DFT results

Pb$_2$HfZrO$_6$ (P1, No. 1), at 1.5 GPa by r²SCAN (remark: without LO-TO splitting) → highest phonon wavenumber at q = 0 (without LO–TO splitting) 791 1/cm
PdAuPtSn$_2$ (P3m1, No. 156), on the lattice of PdAuNiSn2 by r²SCAN (remark: without LO-TO splitting) → highest phonon wavenumber at q = 0 (without LO–TO splitting) 221 1/cm
2H-ScCuO2 (P63/mmc), -2% uniaxial strain along [0001] by PBEsol (remark: without LO-TO splitting) → highest phonon wavenumber at q = 0 (without LO–TO splitting) 770 1/cm
BaNi (P6$_3$/mmc, No. 194) by r²SCAN (remark: without LO-TO splitting) → highest phonon wavenumber at q = 0 (without LO–TO splitting) 265 1/cm
NbMo2 (Cmcm) by SevenNet-l3i5 (machine-learned potential) (remark: without LO-TO splitting) → highest phonon wavenumber at q = 0 (without LO–TO splitting) 213 1/cm
Ru$_4$SnN$_2$O (P$\bar{6}$m2, No. 187) by PET-OMat-S (machine-learned potential) (remark: without LO-TO splitting) → highest phonon wavenumber at q = 0 (without LO–TO splitting) 469 1/cm
Na$_2$PtO$_2$ (P$\bar{3}$m1, No. 164) by PBEsol (remark: without LO-TO splitting) → highest phonon wavenumber at q = 0 (without LO–TO splitting) 393 1/cm
Ca$_4$Zn (I4/m, No. 87) by PET-OMAD-S (machine-learned potential) (remark: without LO-TO splitting) → highest phonon wavenumber at q = 0 (without LO–TO splitting) 168 1/cm
Zn2SnTe2Se2 (P2), at 4 GPa by r²SCAN (remark: without LO-TO splitting) → highest phonon wavenumber at q = 0 (without LO–TO splitting) 230 1/cm
YZn$_3$Ru$_2$ (Cmmm, No. 65), on the lattice of YZn3Co2 by PET-OMat-S (machine-learned potential) (remark: without LO-TO splitting) → highest phonon wavenumber at q = 0 (without LO–TO splitting) 326 1/cm
Ga$_3$Al$_5$ (Cmmm, No. 65) by PBEsol (remark: without LO-TO splitting) → highest phonon wavenumber at q = 0 (without LO–TO splitting) 298 1/cm
HgMn$_3$S$_2$Te$_2$ (R3m, No. 160), on the lattice of HgZn3S2Te2 by PBEsol (remark: without LO-TO splitting) → highest phonon wavenumber at q = 0 (without LO–TO splitting) 323 1/cm
CsSnH (Ama2, No. 40), +1.5% shear strain between [010] and [100] by PET-MAD-S 1.6 (machine-learned potential) (remark: without LO-TO splitting) → highest phonon wavenumber at q = 0 (without LO–TO splitting) 1593 1/cm
Ga$_5$In$_3$N$_8$ (P3m1, No. 156) by PET-OMAD-S (machine-learned potential) (remark: without LO-TO splitting) → highest phonon wavenumber at q = 0 (without LO–TO splitting) 685 1/cm
Sn$_2$GeSi$_5$ (P3m1, No. 156), +1.6% biaxial strain in the (0001) plane, other dimensions held by PBEsol (remark: without LO-TO splitting) → highest phonon wavenumber at q = 0 (without LO–TO splitting) 441 1/cm
In$_2$O$_3$ (C2/m, No. 12), +1.5% uniaxial strain along [100] by HSE06 (remark: without LO-TO splitting) → highest phonon wavenumber at q = 0 (without LO–TO splitting) 631 1/cm [observed: unstrained In2O3 (cubic bixbyite, Ia-3): highest zone-centre phonon 636.2 cm⁻¹ (single crystal, 10 K, Raman spectroscopy)]
Al$_6$N$_5$As (P31m, No. 157) by PBEsol (remark: without LO-TO splitting) → highest phonon wavenumber at q = 0 (without LO–TO splitting) 712 1/cm
In$_5$GaP$_5$As (P3m1, No. 156), +1% biaxial strain in the (11-20) plane by PBEsol (remark: without LO-TO splitting) → highest phonon wavenumber at q = 0 (without LO–TO splitting) 345 1/cm
Mg$_7$Se$_6$Te (R3m, No. 160) by MACE-MPA-0 (machine-learned potential) (remark: without LO-TO splitting) → highest phonon wavenumber at q = 0 (without LO–TO splitting) 308 1/cm
Tl$_3$BiS$_4$ (I4/mmm, No. 139) by PET-MAD-S 1.6 (machine-learned potential) (remark: without LO-TO splitting) → highest phonon wavenumber at q = 0 (without LO–TO splitting) 219 1/cm
Ca$_2$InGaN$_2$ (P4mm, No. 99) by LDA (remark: without LO-TO splitting) → highest phonon wavenumber at q = 0 (without LO–TO splitting) 710 1/cm
MgPd$_5$ (Cmmm, No. 65), +1.2% biaxial strain in the (001) plane by PBEsol (remark: without LO-TO splitting) → highest phonon wavenumber at q = 0 (without LO–TO splitting) 269 1/cm
GaVO$_4$ (Cmcm, No. 63) by PBEsol (remark: without LO-TO splitting) → highest phonon wavenumber at q = 0 (without LO–TO splitting) 947 1/cm
K$_2$LaYO$_4$ (P2/m, No. 10) by r2SCAN+D3(BJ) (remark: without LO-TO splitting) → highest phonon wavenumber at q = 0 (without LO–TO splitting) 492 1/cm